Computed values

monoclinic Mn7Fe2Sb8 [Cm] was studied in r2SCAN meta-GGA, where its net magnetic moment μ equals 1.83 Bohr magnetons per atom.

Within DFT (PBE), GaCr4Se8 [F-43m] is found to have a net magnetic moment μ of 0.84 Bohr magnetons per atom.

tetragonal Cu2BeS2 [P-4m2] was studied in HSE06 hybrid DFT, where its calculated minimum direct band gap equals 2.24 eV, its density equals 4.62 g cm⁻³ and its energy above the lowest-energy combination of other phases equals 168 meV atom⁻¹.

Within r²SCAN+rVV10, RbLiMn2As2 [P4/nmm] is found to have a density of 4.45 g cm⁻³ and an atomization energy per atom of 3.25 eV per atom.

trigonal Zn3CoO4 [P3m1] was studied in r2SCAN meta-GGA, where its largest atomic magnetic moment equals 2.36 μ_B, its magnetization equals 0.00 T and its min(E_non-FM) − EFM equals -65 meV per magnetic atom.

Within the Hubbard-I limit (on PBEsol, with multiplets scaled to measurement), tetragonal RbNaEuNbO5 [P4/nmm] is found to have a CT energy (filled bands → 4f) of 3.0 eV and a mean lanthanide oxidation state in the Hubbard-I limit of 3.

LiLa3MnSb4 [I212121] was studied in r2SCAN meta-GGA, where its volume per atom equals 28.6 Å³ per atom.

trigonal LiYMo3O8 [P3m1] was studied in r²SCAN+U, where its largest atomic magnetic moment equals 1.09 μ_B, its magnetization equals 0.00 T and its min(E_non-FM) − EFM equals -48 meV per magnetic atom.

Within r²SCAN+rVV10, trigonal SrZn2Sb2 [P-3m1] is found to have a bulk modulus B0 of 50 GPa.

Within r²SCAN+rVV10, MgMnGe [P4/nmm] is found to have a density of 4.85 g cm⁻³, an energy above the lowest-energy combination of other phases of -28 meV atom⁻¹, an atomization energy per atom of 3.42 eV per atom and an electronic density of states at the Fermi level N(EF) of 0.29 per eV per atom.

TlCuFe2S4 [Fmm2] was studied in r²SCAN+rVV10, where its largest atomic magnetic moment equals 3.33 μ_B, its magnetization equals 0.00 T and its min(E_non-FM) − EFM equals -447 meV per magnetic atom.

Within DFT (PBE), Rb2PdTeO5 [P21/m] is found to have a formation energy per atom of -1.20 eV per atom.

Within DFT (PBE), monoclinic TlAg3Se2 [C2/m] is found to have a net magnetic moment μ of 0.00 Bohr magnetons per atom.

Within r2SCAN meta-GGA, orthorhombic MnFeCo2P4 [Pmc21] is found to have a volume per atom of 11.4 Å³ per atom.

monoclinic Pd2AsSe3 [P21] was studied in r2SCAN meta-GGA, where its net magnetic moment μ equals 0.00 Bohr magnetons per atom.

Within r2SCAN meta-GGA, monoclinic Ca3C3S [Cm] is found to have a volume per atom of 17.5 Å³ per atom.